Compound	Theory	Sound velocity, longitudinal [km/s]	Shear wave velocity [km/s]	Debye temp. [K]	measured
chalcopyrite CuFeS2	BLYP	4.99	2.54	315	longitudinal speed of sound = 4.72 km/s (tetragonal chalcopyrite, ceramic, 300 K, ultrasonic 5 MHz transducer), transverse speed of sound = 2.536 km/s (tetragonal chalcopyrite, ceramic, 300 K, ultrasonic 5 MHz transducer), Debye temperature = 319 K (tetragonal chalcopyrite, ceramic, 300 K, from elastic constants, derived from ultrasonic sound velocities)